DFT results

## In2SeS, isolated sheet
HSE06@PBE results
remark: doubtful
ionization potential: 6.65 eV

## SbBr3 (C2/m), substitutional Cl on the Br site (Cl_Br) (site 2 of 2), 1 in 24
PBEsol+D3 results
remark: doubtful: it includes the strain energy of another functional's geometry
energy of substitution: -0.06 eV

## MoSeS (C2/m), isolated sheet, 1 layer
HSE06@PBE results
calculated band gap Eg: 2.19 eV
expt.: MoSeS (P3m1): optical gap = 1.68 eV (film, 1 layer, photoluminescence)

## SnO2 (I-42d)
SevenNet-0 (machine-learned potential) results
mean atomic volume: 22.7 Å³/atom
expt.: SnO2 (P42/mnm): volume = 11.92 Å³/atom (diffraction)

## B2 YIr (110) (Pm-3m), 19.1 Å film
r2SCAN results
WF: 3.80 eV

## Hf2Zr2CN3 (R3m), substitutional O on the N site (O_N) (next to 6 Zr), 1 in 12
r2SCAN results
lattice constant a: 3.243 angstrom
c lattice constant: 31.85 angstrom
mean dopant–neighbour distance over the 6 closest atoms: 2.377 angstrom
ΔV_atom/V_atom: 0.090 %

## zinc-blende AlAs (F-43m)
PBE+D3(BJ) results
shear modulus (VRH average): 40.32 GPa
E_Hill: 102.0 GPa
elastic stiffness c11: 108.3 GPa
elastic stiffness c12: 54.48 GPa
elastic stiffness c44: 52.85 GPa
VRH Poisson's ratio: 0.265
expt.: shear modulus = 44 GPa, Young's modulus = 116 GPa, C11 = 119.9 GPa (zincblende), C12 = 57.5 GPa (zincblende), C44 = 59.5 GPa (zinc blende, 300 K), Poisson's ratio = 0.27

## Y2O3 (R-3c), (0001) surface, 7.5 Å film
HSE06@PBE results
calculated Eg (direct): 4.558 eV
expt.: bulk Y2O3 (Ia-3): band gap = 5.6 eV (approximate)